When Sc2BGe2 in I4/mmm is calculated with DFT (PBEsol), the E_form is -0.13 eV per atom.

We ran DFT (PBEsol) on zincblende mercuric selenide in F-43m, #216 (at 6 GPa) and found that its atomic volume is 26.5 Å³ per atom. In experiments on HgSe (F-43m) at ambient pressure, the volume is 28.07 Å³/atom (diffraction).